Compound, Space group, Case, Method, Remark, Volume per atom [Å³ per atom], experiment
Pt2Si, I4/mmm, at 5 GPa, SevenNet-l3i5 (machine-learned potential), doubtful, 15.4, Pt2Si (I4/mmm) at ambient pressure: volume 15.49 Å³/atom (diffraction)